First-principles data

When SnCs2Cl2At2 (#139) is calculated with DFT-HSE06, the V/N is 45.0 A^3/atom.
When Pd3Fe (#123) is calculated with PBEsol+DMFT, the maximum long-time d-shell magnetic moment in the paramagnetic phase is 2.970 μB and the maximum instantaneous local moment of a d shell is 3.081 μB.
When AuIrS4 (#10) (+0.75% isotropic strain within the (001) plane) is calculated with DFT-PBEsol, the V/N is 18.5 A^3/atom.
When YBaSe2F (#123) is calculated with PET-MAD-S 1.6+D3(BJ) (machine-learned potential), the frequency of the lowest Γ-point optical mode (negative values denote imaginary frequencies) is 46.11 1/cm.
We ran DFT-HSE06 on NiPt4Fe5 (#47) and found that its density of states within about 0.2 eV of the Fermi energy is 0.403 states/eV per atom, its spin polarization around the Fermi energy is -53.07 % and its highest spin moment of any atom is 3.470 μB.
We ran r2SCAN+rVV10 on PdTe (#225) (+1% isotropic strain within the (001) plane) and found that its V/N is 21.7 A^3/atom. When unstrained PdTe (P63/mmc) is measured, the volume is 21.17 Å³/atom (diffraction).
When Ga3Al3Zn2Fe (#189) is calculated with DFT-r2SCAN, the density of states within about 0.2 eV of the Fermi energy is 0.417 states/eV per atom.
When SnPbSe2 (#38) is calculated with r2SCAN+rVV10, the m_h* (harmonic average over directions) is 0.158 mₑ.